Simulation summary

According to r²SCAN+D4, PNH5Cl (Pmn21) has a heat of formation of -0.40 eV atom⁻¹.
At the r²SCAN+rVV10 level, As2Se3 (R-3m) shows a heat of formation of -0.10 eV atom⁻¹. Experiment gives As2Se3 (P21/c) a formation enthalpy of -86.11 kJ/mol (powder, 298.15 K, fluorine combustion calorimetry).